{"compound": "HgCdSTe", "space_group": "P3m1", "system": "(11-20) slab, thickness t = 8.7 Å", "method": "HSE06", "calculated E_gap [eV]": 1.84}
{"compound": "Na3HF2", "space_group": "C2/m", "method": "PBEsol", "calculated E_gap [eV]": 4.05}
{"compound": "LiNbO3", "space_group": "C2/c", "system": "(001) surface, 14.7 Å film", "method": "WC", "calculated E_gap [eV]": 2.81, "experiment": "bulk LiNbO3 (ferroelectric, congruent, R3c): optical gap = 3.94 eV (UV-VIS absorption)"}
{"compound": "B2 GaCo", "method": "r2SCAN+rVV10", "calculated E_gap [eV]": 0.00}
{"compound": "MgBaGe", "space_group": "P4/nmm", "method": "PBEsol", "calculated E_gap [eV]": 0.00}
{"compound": "monoclinic nickel diphosphide", "space_group": "C2/c", "system": "(001) slab, thickness t = 12.1 Å", "method": "PBEsol", "remark": "doubtful", "calculated E_gap [eV]": 0.00, "experiment": "bulk NiP2 (monoclinic, C2/c): band gap = 0.5 eV (polycrystal, thermal gap extrapolated to 0 K, resistivity vs temperature)"}
{"compound": "ZnWO4", "space_group": "P2/c", "method": "HSE06@PBE", "calculated E_gap [eV]": 4.65}
{"compound": "beta-Ga2O3", "space_group": "C2/m", "system": "(100) surface, 11.9 Å film", "method": "HSE06@PBE", "calculated E_gap [eV]": 3.95, "experiment": "bulk Ga2O3 (β, C2/m): optical gap = 4.7 eV (single crystal, (100) face, UV transmission)"}
{"compound": "geversite (platinum diantimonide)", "system": "(111) slab, thickness t = 7.5 Å", "method": "PBE", "calculated E_gap [eV]": 0.00, "experiment": "bulk PtSb2 (Pa-3): band gap = 0.07 eV (295 K)"}
{"compound": "α-cristobalite silica", "space_group": "P41212", "system": "(001) slab, thickness t = 5.3 Å", "method": "PBEsol", "calculated E_gap [eV]": 3.39, "experiment": "bulk SiO2 (quartz, P3121): band gap = 9.0 eV (approximate)"}
{"compound": "indium monotelluride", "space_group": "P-6m2", "method": "r2SCAN+D3(BJ)", "calculated E_gap [eV]": 0.74, "experiment": "InTe (tetragonal TlSe-type, I4/mcm): band gap = 0.4 eV (77 K, scanning tunnelling spectroscopy)"}
{"compound": "zinc blende gallium phosphide", "method": "r²SCAN", "calculated E_gap [eV]": 1.87, "experiment": "band gap = 2.27 eV (zincblende, 300 K)"}
{"compound": "YAg2", "space_group": "I4/mmm", "system": "(100) surface, 5.4 Å film", "method": "LDA", "calculated E_gap [eV]": 0.00}
{"compound": "ScLiS2", "space_group": "R-3m", "method": "HSE06", "calculated E_gap [eV]": 2.55}
{"compound": "NbLi3S4", "space_group": "P-43m", "method": "HSE06@PBE", "calculated E_gap [eV]": 4.08}
{"compound": "ordered Sc0.5In0.5N", "system": "(11-20)-oriented slab, thickness ≈ 7 Å", "method": "PW91", "calculated E_gap [eV]": 1.39}